Computed values

| crystal | space group | case | expt. | theory | calculated smallest direct gap [eV] |
|---|---|---|---|---|---|
| NbYO4 | P21 | - | NbYO4 (C2/c): optical gap = 4.4 eV (at an unstated temperature, from Tauc plots of transmittance, on a single crystal) | HSE06@PBE | 4.869 |
| α-quartz SiO2 | - | (0001) surface plane, 9.1 Å thick film | bulk SiO2 (P42/mnm): optical gap = 8.75 eV (single crystal, 290 K, optical absorption threshold) | HSE06+D3(BJ) | 5.535 |